formula  space group  case  theory  remark  electron affinity [eV]  experiment
ordered WSe1.5Te0.5  No. 12  isolated sheet, 1 layer  rev-vdW-DF2  doubtful  3.96  -
Bi6Sb2Se7S5  -  sheet  PBE  doubtful  5.06  -
CuLuS2  No. 156  (11-20) facet, 3.8 Å film  PBEsol  -  3.19  -
In2Al4Te3Se3  -  isolated sheet  r2SCAN  doubtful  3.58  -
ordered Cd0.8Zn0.2Te  No. 160  (11-20) facet, 9.1 Å film  optB88-vdW  -  3.85  -
tetragonal CaC2  -  (110) facet, 10.8 Å film  LAK  -  3.24  -
zinc-blende ZnS  No. 216  (110) facet, 5.8 Å film  revPBE+D3  -  3.45  electron affinity 3.8 eV ((110) face, photoemission ionisation energy minus band gap)
ScInAl2N4  P3m1  (11-20) surface, 5.0 Å film  HSE06  -  3.08  -
HfTiS6  Pm  sheet, 1 layer  PBE+D3(BJ)  doubtful  5.23  -
CuRbTe  No. 129  (100) facet, 7.1 Å film  HSEsol  -  1.96  -
SnSSe  Cm  sheet, 1 layer  HSE06@PBE  doubtful  5.01  -
In2NAs  No. 160  (11-20) facet, 7.7 Å film  LDA  -  4.63  -
WSe2  -  sheet  PBE  -  3.56  -
trirutile-type Ta2MgO6  -  (001) facet, 13.8 Å film  PBE  -  4.61  -
ordered Cd0.5Zn0.5Se  No. 156  (11-20) facet, 8.4 Å film  PBE0@PBE  -  3.62  -
BN  No. 187  isolated sheet, 1 layer  HSE06@PBE  -  0.99  BN (cubic, F-43m): electron affinity -0.3 eV
ordered ZnS0.5Te0.5  No. 156  (11-20) facet, 8.1 Å film  HSE06  -  3.02  -
InSc2N3  No. 164  (10-10) facet, 8.4 Å film  PBEsol  -  3.47  -
Sb2S3  No. 12  isolated sheet, 1 layer  PBEsol+D3(BJ)  -  4.71  -
HfSSe  No. 156  isolated sheet, 4 layers  r2SCAN  doubtful  5.17  -
Sb2Se3  Pnma  sheet, 2 layers  r²SCAN+D4  -  4.18  Sb2Se3 (Pnma): electron affinity 4.15 eV
CsI  No. 225  (001) facet, 11.5 Å film  PBE  -  1.57  CsI (Pm-3m): electron affinity 0.1 eV
tetragonal BaO2  I4/mmm  (001) surface, 13.7 Å film  HSE06@PBE  -  1.69  -
LiAsSe2  No. 9  (010) facet, 8.1 Å film  PBEsol  -  4.63  -